| compound | space group | system | measured | functional | remark | result |
|---|---|---|---|---|---|---|
| Bi3SbGa2Te9 | Cm | ultrathin sheet, 2-layer | - | optB88-vdW | - | computed lowest direct band-gap energy E_dir 0.546 eV |
| InGaAl3Sb5 | Cm | (010)-oriented surface, slab thickness = 6.6 Å | - | HSE03 | - | computed lowest direct band-gap energy E_dir 0.686 eV |
| CuInTe2 | Pmn21 | (100) surface, 6.6 Å film | bulk CuInTe2 (I-42d): band gap 0.95 eV | r²SCAN | - | computed lowest direct band-gap energy E_dir 0.724 eV |
| CuInSTe | Cc | - | - | HSE03 | - | computed lowest direct band-gap energy E_dir 0.948 eV; harmonic mean of the directional hole effective masses 0.311 mₑ |
| TiSi2C3 | P3m1 | (11-20)-oriented surface, slab thickness = 4.7 Å | - | HSE06 | - | computed lowest direct band-gap energy E_dir 0.517 eV |
| Rb2Na3Br5 | C2/m | (010) surface, 8.9 Å film | - | LDA | - | computed lowest direct band-gap energy E_dir 3.468 eV |
| WMoS2Se2 | C2/m | - | WMoS2Se2 (alloy, P63/mmc): optical gap 1.74 eV (nanostructure, UV-Vis absorbance) | r²SCAN | - | computed lowest direct band-gap energy E_dir 1.653 eV |
| SnGeSSe | P21/m | ultrathin sheet, 2-layer | - | LDA (VWN) | - | computed lowest direct band-gap energy E_dir 1.139 eV |
| Pb2HgO2Cl2 | C2/m | - | - | PBEsol | - | computed lowest direct band-gap energy E_dir 2.361 eV |
| Cs2VOF5 | I4mm | (100)-oriented surface, slab thickness = 12.4 Å | - | N12-SX | - | computed lowest direct band-gap energy E_dir 4.567 eV |
| Ca2CdO3 | - | (001) film, about 10 Å thick ({110} on the underlying cubic axes), with Mg for the outermost Ca | - | HSE06 | - | computed lowest direct band-gap energy E_dir 2.335 eV |
| BeO (beryllium monoxide) | P63/m | (0001)-oriented surface, slab thickness = 4.1 Å | bulk BeO (bromellite, P63mc): band gap 10.2 eV | r²SCAN | - | computed lowest direct band-gap energy E_dir 6.073 eV |
| Hf3ZrTiSe10 | Cm | ultrathin sheet, 1-layer-thick film | - | HSE06+D3 | - | computed lowest direct band-gap energy E_dir 0.967 eV |
| Ca2PF | Pmmn | (010)-oriented surface, slab thickness = 10.6 Å | - | PBEsol | doubtful: the gap is so narrow that the bands may be crossed or inverted | computed lowest direct band-gap energy E_dir 0.017 eV |
| Cd2SeTe | I-42d | (110)-oriented surface, slab thickness = 4.4 Å | - | HSEsol | - | computed lowest direct band-gap energy E_dir 2.703 eV |
| BeCN2 | - | (100) film, about 9 Å thick (on the ordered crystal's own axes), with Ge for the outermost C | - | sX-LDA | - | computed lowest direct band-gap energy E_dir 1.339 eV |